(11-20)-oriented ZnSiN2 surface [R3m, no. 160], slab thickness = 6.1 Å; PBE+D3(BJ); computed E_gap 1.45 eV
wurtzite AlN [P63mc]; PBE0@PBE; computed E_gap 6.00 eV [experimental value: band gap 6.28 eV (wurtzite, 300 K)]
AlBNP [P3m1]; HSE06@PBE; computed E_gap 2.13 eV
(11-20)-oriented Si2GeSn surface [R3m, no. 160], hydrogen-terminated film, 6.1 Å thick; r2SCAN; computed E_gap 1.66 eV
(001)-oriented tetragonal BaO2 surface [I4/mmm, no. 139], slab thickness = 6.8 Å; HSE06@PBE; computed E_gap 4.22 eV
TiNbN2 [P-6m2], (11-20) surface, 8.8 Å film; PBEsol; computed E_gap 0.00 eV
InBr [Cmcm, no. 63]; LDA; computed E_gap 1.00 eV [experimental value: band gap 2.13 eV (an indirect exciton gap, at 2 K, by wavelength-modulated absorption, on a single crystal)]
(11-20)-oriented InAlN2 surface [P3m1, no. 156], slab thickness = 8.3 Å; HSE06@PBE; computed E_gap 1.98 eV [experimental value: Al0.5In0.5N (alloy, wurtzite, P63mc): optical gap 2.56 eV (film, sputtered on sapphire, degenerate n-type 10^20-10^21 cm-3, Burstein-Moss shifted)]
CoC2N2S2 [C2/m, no. 12]; r²SCANh (remark: doubtful: the step to a band edge, which was taken from another method's bands, may not hold here); computed E_gap 1.11 eV [experimental value: band gap 3.2 eV (powder, diffuse reflectance)]
La4Hf3O12 [R-3, no. 148]; HSE06@PBE; computed E_gap 6.18 eV
AuO2 [I41/amd], (001) surface, 7.1 Å film; PBE; computed E_gap 0.00 eV
(110)-oriented c-BN surface, slab thickness = 7.7 Å; PBEsol; computed E_gap 2.36 eV [experimental value: bulk BN (zincblende, F-43m): band gap 6.4 eV (300 K, indirect)]